kagome LuV6Sn6: calculated and measured properties

Debye temperature
- measured: 400 K (single crystal, calorimetric, T^3 term of low-temperature heat capacity in 20 kOe)
- calculated, r²SCAN: 404 K